Calculations on Li2 Mg1 Si1 Te4 [I-4] (in the Li<sub>2</sub>MgGeTe<sub>4</sub> lattice) with DFT-PBEsol yield a bulk modulus of 25 GPa.
With AM05, we obtain for RhIn2 [Fm-3m] a bulk modulus of 107 GPa.
With PET-MAD-S 1.6 (machine-learned potential), we obtain for Sr<sub>5</sub>PbTe<sub>6</sub> (strontium lead telluride) [P-31m] a bulk modulus of 36 GPa.
Calculations on SrMgCu<sub>2</sub>As<sub>2</sub> (strontium magnesium copper arsenide) [P-3m1] with PET-MAD-S 1.6 (machine-learned potential) yield a bulk modulus of 60 GPa.
With PET-OMat-S (machine-learned potential), we obtain for Al5PtPd2 [I4/mmm] a bulk modulus of 130 GPa.
Calculations on Ta<sub>3</sub>VMoC<sub>5</sub> (tantalum vanadium molybdenum carbide) [Cm] with PET-OMat-S (machine-learned potential) yield a bulk modulus of 308 GPa.
With HSEsol, we obtain for Mn<sub>6</sub>C (manganese carbide) [P-31m] a bulk modulus of 362 GPa.
With DFT (r2SCAN), we obtain for MgGa<sub>2</sub>Te<sub>4</sub> (magnesium gallium telluride) [Ama2] a bulk modulus of 29 GPa.
With PET-MAD-S 1.6 (machine-learned potential), we obtain for Pt<sub>10</sub>SnPb intermetallic [Pmmm] a bulk modulus of 189 GPa.
Calculations on Cs2NaGaBr6 [Fm-3m] with PET-MAD-S 1.6+D3(BJ) (machine-learned potential) yield a bulk modulus of 21 GPa.
With PET-OMAD-S (machine-learned potential), we obtain for Hf2Ti2C3O [R-3m] (at 15 GPa) a bulk modulus of 282 GPa.
With PET-OMat-S (machine-learned potential), we obtain for BaRu<sub>3</sub>Ni<sub>2</sub> intermetallic [P6/mmm] a bulk modulus of 134 GPa.
With DFT (r2SCAN), we obtain for ZrRuFeSi (zirconium ruthenium iron silicide) [F-43m] a bulk modulus of 225 GPa.
With DFT (r2SCAN), we obtain for rock-salt InN a bulk modulus of 186 GPa. As measured, InN (Fm-3m) has a bulk modulus of 163 GPa (rock-salt, high-pressure phase, zero-pressure value, energy-dispersive XRD).
Calculations on Zr3N [P6322] with SevenNet-0 (machine-learned potential) yield a bulk modulus of 136 GPa.
Calculations on In3GaAs3Sb [Amm2] (on the lattice of In3GaP3Sb) with DFT (r2SCAN) yield a bulk modulus of 79 GPa.
Calculations on Au1 K5 O2 Se1 [P4/mmm] with DFT-PBEsol yield a bulk modulus of 27 GPa.
Calculations on ZnHg5S2Te4 [P3m1] (on the lattice of CdHg5S2Te4) with DFT-PBEsol yield a bulk modulus of 39 GPa.
Calculations on NbIr8 [I4/mmm] with SevenNet-0 (machine-learned potential) yield a bulk modulus of 323 GPa.
Calculations on Hg3 Mg1 Se1 Te3 [P3m1] with DFT-PBEsol yield a bulk modulus of 42 GPa.
With DFT-PBEsol, we obtain for Na<sub>2</sub>CuSnCl<sub>6</sub> (sodium copper tin chloride) [R3] a bulk modulus of 35 GPa.
With MACE-MPA-0 (machine-learned potential), we obtain for Pb3HgSSe3 [Cm] a bulk modulus of 22 GPa.
With MACE-MPA-0 (machine-learned potential), we obtain for V<sub>8</sub>CrMo intermetallic [C2/m] a bulk modulus of 210 GPa.
With MACE-MPA-0 (machine-learned potential), we obtain for Zr<sub>2</sub>V<sub>3</sub>Mo<sub>2</sub> intermetallic [R-3m] (remark: doubtful: it relaxed to a cell whose proportions differ from the given one's by over 8%) a bulk modulus of 158 GPa.
With Stillinger-Weber (force field), we obtain for Hg4 Se2 Te5 Zn3 [R3m] a bulk modulus of 49 GPa.
With DFT-PBEsol, we obtain for SrAsP2 [P-1] (on the lattice of BaAsP2) a bulk modulus of 31 GPa.
Calculations on Mn<sub>2</sub>Ga<sub>2</sub>Se<sub>5</sub> (manganese gallium selenide) [P-3m1] with rVV10 (remark: not the ground state) yield a bulk modulus of 38 GPa.
With HSE06+D3, we obtain for face-centered cubic Rn (starting from the R-3m structure) a bulk modulus of 2 GPa.
Calculations on LiVIrAl intermetallic [F-43m] with PET-OMat-S+D3(BJ) (machine-learned potential) yield a bulk modulus of 177 GPa.
Calculations on As1 At3 [R-3] with rev-vdW-DF2 yield a bulk modulus of 15 GPa.
With PBEsol+D3(BJ), we obtain for Bi<sub>2</sub>Se<sub>3</sub> (bismuth selenide) [P-3m1] a bulk modulus of 52 GPa. When Bi2Se3 (R-3m) is measured, the bulk modulus is 32.9 GPa (powder, equation-of-state fit).
With PET-OMat-S (machine-learned potential), we obtain for Mo<sub>2</sub>FeGaN (molybdenum iron gallium nitride) [P4/mmm] a bulk modulus of 210 GPa.